DFT results

## orthorhombic Tl₂Ga₂SeTe₃ (Fmm2, #42), +1.5% uniaxial strain along [100]
PBEsol results
lattice constant a: 6.759 Å
lattice constant b: 11.56 Å
lattice constant c: 11.71 Å
density: 7.331 g/cm³
mean distance to the nearest neighbour: 2.765 Å
shortest distance from Tl to its first shell of neighbours: 3.380 Å

## monoclinic Li₄NbCu₃O₈ (C2/m, #12), +1.5% biaxial strain in the (001) plane
PBEsol results
remark: doubtful
net magnetic moment: 0.19 μB per atom

## EuZn2Sb2 (P-3m1), at 6 GPa
LDA+U results
largest spin moment on one atom: 6.747 μB

## tetragonal CoNi₂Fe (P4/mmm, #123)
PET-OMat-S (machine-learned potential) results
volume: 11.0 Å³ per atom

## hexagonal AlN (aluminum nitride) (P6₃/mmc, #194)
LDA results
remark: without LO-TO splitting
highest zone-center phonon frequency: 892 cm⁻¹
experiment: AlN (F-43m): highest zone-centre phonon = 646 cm⁻¹ (film, infrared spectroscopic ellipsometry)

## trigonal TaReAl₁₀ (P312, #149)
PBEsol results
theoretical band gap: 0.00 eV

## macedonite (lead titanate), +2% biaxial strain in the (001) plane
PBEsol results
static dielectric constant: 295.3
experiment: unstrained PbTiO3 (P4mm): static permittivity = 200 (ceramic, approximate)

## orthorhombic CdCoF₄ (Cmmm, #65), +1.5% shear strain between [001] and [100]
PBE results
net magnetic moment: 0.50 μB per atom

## tetragonal Y₂ScGaN₄ (P4mm, #99)
r2SCAN0 results
theoretical band gap: 2.41 eV

## CuPt-ordered Ga2PAs (R3m)
PET-MAD-S 1.6 (machine-learned potential) results
energy relative to the P3m1 order with 33% unlike pairs: 0.854 meV/atom

## orthorhombic ordered Ge₀.₈Si₀.₂ (Imma, #74), -3% biaxial strain in the (010) plane
GFN1-xTB (tight binding) results
volume: 23.1 Å³ per atom

## orthorhombic BaCaHf₂O₆ (Amm2, #38)
PBEsol results
volume: 13.8 Å³ per atom

## orthorhombic Li₂Fe₃B₂ (Pbam, #55)
PBE results
lattice constant a: 5.661 Å
lattice constant b: 8.677 Å
lattice constant c: 2.683 Å

## monoclinic Bi₄PO₄Br (C2/m, #12), on the lattice of Bi4PO4I
HSE06 results
theoretical smallest direct gap: 0.908 eV

## niobium indium carbide MAX phase, +1.5% biaxial strain in the (11-20) plane, other dimensions held
revTPSS results
theoretical band gap: 0.00 eV
experiment: unstrained Nb2InC (P63/mmc): band gap = 0 eV (a metal, no gap)

## tetragonal Mn₂PtNi₅ (P4/mmm, #123)
PBE results
net magnetic moment: 1.19 μB per atom